DFT results

Within DFT-r2SCAN, Ca2RuIrO6 (No. 12) is found to have an average volume per atom of 11.2 Å³/atom. Sr2Cu(OH)6 (No. 14) was studied in r2SCAN+rVV10, where its average volume per atom equals 9.3 Å³/atom. As measured, it has a volume of 9.61 Å³/atom (296 K, diffraction). ordered Hg0.5Cd0.5Te0.5Se0.5 (No. 160) was studied in r2SCAN+rVV10, where its average volume per atom equals 31.6 Å³/atom. Fe2Ni3 (No. 12) was studied in DFT-r2SCAN, where its average volume per atom equals 11.1 Å³/atom. ordered Ge0.125Si0.875 (No. 1) was studied in DFT-r2SCAN, where its average volume per atom equals 20.4 Å³/atom. Within DFT-r2SCAN, Er2Re3Co (No. 194) is found to have an average volume per atom of 17.5 Å³/atom. Ag2CdSiO4 (No. 82) was studied in DFT-r2SCAN, where its average volume per atom equals 13.3 Å³/atom. Within DFT-r2SCAN, ordered Hf0.25Zr0.75 (No. 191) is found to have an average volume per atom of 22.8 Å³/atom.